Formula	Symmetry	Case	Theory	Theoretical band gap [eV]	experimental value
Na2ZrCl6	P212121	-	HSE06	4.97	-
LiPa7As4S12	P1	-	r2SCAN	0.88	-
LiBa(CO3)F	P-6c2	-	HSE06+D3	6.30	-
Ga4P4Se3S13	P1	-	r2SCAN+rVV10	2.33	-
YbPdPb	P-62m	-	r2SCAN	0.00	-
Ca(SCN)2	Pm	start: r²SCAN	GW (G0W0 from r2SCAN)	5.84	-
KHf2SbO6	R3m	-	HSE06	5.13	-
scheelite-type CaZnF4	-	-	DD-r2SCANH with spin-orbit coupling	11.06	-
Ba4Sb2O	I4mm	-	r2SCAN	0.98	-
LiAlP2Se6	P312	-	HSE06	2.57	-
Na4TiO4	Cmcm	-	HSE06	4.92	-
BaPb2BrF5	P4/mmm	-	r2SCAN+rVV10	3.28	-
Mg3SbN	P63/mmc	-	r2SCAN+rVV10	0.00	Mg3SbN (Pm-3m): smallest direct gap 1.3 eV (film, 295 K, optical absorption onset)
YAgSe2	P3m1	-	HSE06	2.65	-
Pb2B2O5	C2/c	-	HSE06	3.22	-
Li4MgWN4	Pmmn	-	r2SCAN	3.62	-